Simulation summary

Mg6SO3Se2 [P1], at 3 GPa | r²SCAN | lattice parameter a 5.420 Å | b-axis lattice constant 5.507 Å | c-axis length 6.818 Å | density 3.448 g cm⁻³ | average nearest-neighbor distance 2.111 Å | longest S bond length in the first coordination shell 2.491 Å
two-layer pseudowollastonite (monocalcium silicate) [C2/c], -1% biaxial strain in the (001) plane | r²SCAN | lattice parameter a 11.69 Å | b-axis lattice constant 6.777 Å | c-axis length 10.58 Å | density 2.957 g cm⁻³ | average nearest-neighbor distance 1.740 Å | shortest center-to-vertex distance in the O coordination polyhedron 1.586 Å [measured: unstrained CaSiO3 (pseudowollastonite, C2/c): density = 2.91 g/cm³]
tetragonal IrCrTa<sub>2</sub> [P4/mmm], at 4 GPa | r²SCAN | lattice parameter a 3.116 Å | c-axis length 6.227 Å | density 16.64 g cm⁻³ | average nearest-neighbor distance 2.672 Å | shortest center-to-vertex distance in the Ta coordination polyhedron 2.646 Å | relative volume variation -1.492 %
monoclinic Ga<sub>2</sub>In<sub>2</sub>SSe<sub>3</sub> [Pm], -1% biaxial strain in the (001) plane | r2SCAN+D3(BJ) | lattice parameter a 6.597 Å | b-axis lattice constant 3.780 Å | c-axis length 8.567 Å | density 5.127 g cm⁻³ | average nearest-neighbor distance 2.449 Å | shortest center-to-vertex distance in the S coordination polyhedron 2.359 Å
rhombohedral Hg<sub>4</sub>CdSeTe<sub>4</sub> [R3m] | r²SCAN | lattice parameter a 4.597 Å | c-axis length 56.09 Å | density 7.300 g cm⁻³ | average nearest-neighbor distance 2.788 Å | shortest center-to-vertex distance in the Hg coordination polyhedron 2.756 Å | longest Hg bond length in the first coordination shell 2.850 Å
rhombohedral BaTiO3 [R3m], +2.4% biaxial strain in the (0001) plane | r²SCAN | lattice parameter a 5.816 Å | c-axis length 6.956 Å | density 5.700 g cm⁻³ | average nearest-neighbor distance 2.047 Å | shortest center-to-vertex distance in the Ba coordination polyhedron 2.784 Å | longest Ba bond length in the first coordination shell 2.947 Å [measured: unstrained BaTiO3 (R3m): a = 5.655, c = 6.955 Å (diffraction); unstrained BaTiO3 (phase not stated): density = 6.02 g/cm³ (with 0.45 wt% Fe2O3)]
orthorhombic Sn<sub>2</sub>Cs<sub>2</sub>Cl<sub>5</sub>I [Amm2], -1% biaxial strain in the (001) plane | HSE06 | lattice parameter a 5.565 Å | b-axis lattice constant 11.81 Å | c-axis length 11.55 Å | density 3.531 g cm⁻³ | average nearest-neighbor distance 2.896 Å | shortest center-to-vertex distance in the Cs coordination polyhedron 3.562 Å
tetragonal PdRuZr<sub>4</sub> [P4/mmm] | r²SCAN | lattice parameter a 3.295 Å | c-axis length 10.78 Å | density 8.118 g cm⁻³ | average nearest-neighbor distance 2.865 Å
trigonal ordered Sc<sub>0.5</sub>Al<sub>0.5</sub>N [P-3m1] | r²SCAN | lattice parameter a 3.029 Å | c-axis length 14.87 Å | density 4.213 g cm⁻³ | average nearest-neighbor distance 2.132 Å
tetragonal In<sub>2</sub>MgGeN<sub>4</sub> [I-42m] | r²SCAN | lattice parameter a 4.838 Å | c-axis length 9.295 Å | density 5.840 g cm⁻³ | average nearest-neighbor distance 1.976 Å
rhombohedral BiZr<sub>2</sub>Sb [R3m], -2.25% uniaxial strain along [0001] | r²SCAN | lattice parameter a 4.127 Å | c-axis length 20.92 Å | density 8.284 g cm⁻³ | average nearest-neighbor distance 2.903 Å | shortest center-to-vertex distance in the Zr coordination polyhedron 2.851 Å | longest Zr bond length in the first coordination shell 3.058 Å
RuIrO4 [Cmmm] | r²SCAN | lattice parameter a 6.335 Å | b-axis lattice constant 6.341 Å | c-axis length 3.137 Å | density 9.417 g cm⁻³ | average nearest-neighbor distance 1.948 Å | mean nearest-neighbour (NN) distance of ruthenium for a coordination number of 6 1.971 Å
tetragonal ordered Hg<sub>0.5</sub>Zn<sub>0.5</sub>S [I-42d], at 4.5 GPa | HSE06 | lattice parameter a 5.584 Å | c-axis length 10.99 Å | density 6.401 g cm⁻³ | average nearest-neighbor distance 2.358 Å | average distance from the S site to its 4 nearest neighbors 2.409 Å
hexagonal AlMoB<sub>4</sub> [P6/mmm] | r²SCAN | lattice parameter a 2.969 Å | c-axis length 6.744 Å | density 5.358 g cm⁻³ | average nearest-neighbor distance 1.945 Å
TiO [P-62m], +1.5% biaxial strain in the (0001) plane | r²SCAN | lattice parameter a 5.052 Å | c-axis length 2.841 Å | density 5.066 g cm⁻³ | average nearest-neighbor distance 2.024 Å | shortest center-to-vertex distance in the Ti coordination polyhedron 1.982 Å | longest Ti bond length in the first coordination shell 2.107 Å [measured: unstrained TiO (P-62m): a = 4.994, c = 2.877 Å (single crystal, X-ray diffraction); unstrained TiO (phase not stated): density = 4.9 g/cm³]
Ga4NP2As [I-42m] | r²SCAN | lattice parameter a 5.281 Å | c-axis length 10.39 Å | density 4.925 g cm⁻³ | average nearest-neighbor distance 2.143 Å | mean nearest-neighbour (NN) distance of phosphorus for a coordination number of 4 2.343 Å
trigonal GaBaPO [P3m1] | r²SCAN | lattice parameter a 4.028 Å | c-axis length 6.202 Å | density 4.841 g cm⁻³ | average nearest-neighbor distance 2.182 Å
orthorhombic V<sub>2</sub>CaO<sub>5</sub> [Pmmn] | PBEsol | lattice parameter a 3.556 Å | b-axis lattice constant 11.27 Å | c-axis length 4.883 Å | density 3.766 g cm⁻³ | average nearest-neighbor distance 1.835 Å [measured: a = 3.6 Å (X-ray diffraction, on the paper's own axes)]
rhombohedral HfSc<sub>2</sub>MgO<sub>6</sub> [R-3] | r²SCAN | lattice parameter a 5.396 Å | c-axis length 14.37 Å | density 5.344 g cm⁻³ | average nearest-neighbor distance 2.061 Å
monoclinic GeSi<sub>5</sub> [P2/m] | r²SCAN | lattice parameter a 5.465 Å | b-axis lattice constant 3.875 Å | c-axis length 11.62 Å | density 2.875 g cm⁻³ | average nearest-neighbor distance 2.360 Å | conventional unit-cell parameter β 90.01 deg
monoclinic SiGe<sub>2</sub> [Cm] | r²SCAN | lattice parameter a 6.843 Å | b-axis lattice constant 11.85 Å | c-axis length 3.950 Å | density 4.402 g cm⁻³ | average nearest-neighbor distance 2.408 Å | mean nearest-neighbour (NN) distance of silicon for a coordination number of 4 2.404 Å
trigonal Hg<sub>3</sub>SSe<sub>2</sub> [P3m1], at 4 GPa | r²SCAN | lattice parameter a 4.212 Å | c-axis length 20.76 Å | density 8.244 g cm⁻³ | average nearest-neighbor distance 2.575 Å | shortest center-to-vertex distance in the Hg coordination polyhedron 2.516 Å | longest Hg bond length in the first coordination shell 2.635 Å
As2S3 [Pnma] | r2SCAN+D3(BJ) | lattice parameter a 11.19 Å | b-axis lattice constant 3.533 Å | c-axis length 11.07 Å | density 3.733 g cm⁻³ | average nearest-neighbor distance 2.279 Å | mean nearest-neighbour (NN) distance of arsenic for a coordination number of 3 2.378 Å [measured: As2S3 (monoclinic, P21/c): density = 3.43 g/cm³]
trigonal BaGe<sub>2</sub> (barium digermanide) [P-3m1] | r²SCAN | lattice parameter a 4.243 Å | c-axis length 5.370 Å | density 5.604 g cm⁻³ | average nearest-neighbor distance 2.849 Å [measured: BaGe2 (orthorhombic BaSi2 type, Pnma): density = 5.14 g/cm³]
rhombohedral AlGa<sub>7</sub>As<sub>7</sub>Sb [R3m] | r²SCAN | lattice parameter a 4.051 Å | c-axis length 79.38 Å | density 5.128 g cm⁻³ | average nearest-neighbor distance 2.463 Å
trigonal HfCrAs<sub>2</sub> [P-3m1] | r²SCAN | lattice parameter a 3.708 Å | c-axis length 6.210 Å | density 8.541 g cm⁻³ | average nearest-neighbor distance 2.609 Å | shortest center-to-vertex distance in the Cr coordination polyhedron 2.571 Å | longest Cr bond length in the first coordination shell 2.571 Å
Mg3N2 [R-3c], +0.5% uniaxial strain along [0001] | r²SCAN | lattice parameter a 5.373 Å | c-axis length 14.32 Å | density 2.808 g cm⁻³ | average nearest-neighbor distance 2.088 Å | shortest center-to-vertex distance in the Mg coordination polyhedron 2.088 Å | longest Mg bond length in the first coordination shell 2.198 Å [measured: unstrained Mg3N2 (Mn2O3 type, Ia-3): density = 2.705 g/cm³ (X-ray)]
chalcopyrite BeGeN<sub>2</sub> | r²SCAN | lattice parameter a 4.182 Å | c-axis length 8.439 Å | density 4.934 g cm⁻³ | average nearest-neighbor distance 1.796 Å | shortest center-to-vertex distance in the Be coordination polyhedron 1.774 Å | longest Be bond length in the first coordination shell 1.774 Å
tetragonal Au<sub>2</sub>Cs<sub>3</sub>I [P4/mmm] | r²SCAN | lattice parameter a 4.408 Å | c-axis length 13.12 Å | density 5.989 g cm⁻³ | average nearest-neighbor distance 3.780 Å | mean nearest-neighbour (NN) distance of gold for a coordination number of 14 4.023 Å
hexagonal ZnHf<sub>2</sub>N [P6<sub>3</sub>/mmc] | r²SCAN | lattice parameter a 3.221 Å | c-axis length 13.82 Å | density 11.66 g cm⁻³ | average nearest-neighbor distance 2.399 Å | shortest center-to-vertex distance in the Zn coordination polyhedron 2.896 Å | longest Zn bond length in the first coordination shell 3.221 Å
rhombohedral AlGaO<sub>3</sub> [R3m], at 1.5 GPa | rev-vdW-DF2 | lattice parameter a 3.101 Å | c-axis length 17.81 Å | density 4.860 g cm⁻³ | average nearest-neighbor distance 1.907 Å | shortest center-to-vertex distance in the Al coordination polyhedron 1.985 Å | longest Al bond length in the first coordination shell 2.043 Å
Sc4PAs3 [Cmmm], +3% uniaxial strain along [010] | r²SCAN | lattice parameter a 7.658 Å | b-axis lattice constant 11.20 Å | c-axis length 3.824 Å | density 4.410 g cm⁻³ | average nearest-neighbor distance 2.699 Å | shortest center-to-vertex distance in the As coordination polyhedron 2.706 Å